First-principles data

We ran r2SCAN+rVV10 on tetragonal PbMgBr$_{4}$ in #88 and found that its energy of formation is -1.32 eV/atom.

We ran r2SCAN+rVV10 on Ac2PbSb4 in P-4m2 and found that its volume is 34.9 Å³/atom.

We ran a fit to the RPA's screening (on r2SCAN's bands) on defect chalcopyrite HgAl$_{2}$S$_{4}$ and found that its inverse range of the screening is 1.23 Å⁻¹.

We ran DFT-r2SCAN on tetragonal FeNiPt$_{2}$ in #123 and found that its density is 15.49 g/cm³, its cohesive energy is 5.47 eV/atom and its states at Fermi level is 0.54 per eV per atom. Experimentally, it has a density of 15.39 g/cm³ (ferronickelplatinum).

We ran DFT-r2SCAN on triclinic Ca$_{2}$Fe$_{3}$O$_{7}$ in #2 and found that its net moment is 0.00 μB/atom.

We ran r2SCAN+rVV10 on orthorhombic SeO$_{2}$ in #72 and found that its density is 3.93 g/cm³, its energy above competing phases is 21 meV/atom, its cohesive energy is 3.53 eV/atom and its states at Fermi level is 0.00 per eV per atom. As measured, SeO2 (downeyite, P42/mbc) has a density of 4.161 g/cm³ (X-ray).

When hexagonal RbSrBi in #194 is calculated with DFT-r2SCAN, the net moment is 0.00 μB/atom.

We ran DFT-HSE06 on cubic perovskite LaScO3 in Pm-3m and found that its computed least direct gap is 4.19 eV. Experimentally, LaScO3 (Pnma) has a band gap of 6.0 eV (onset of optical conductivity).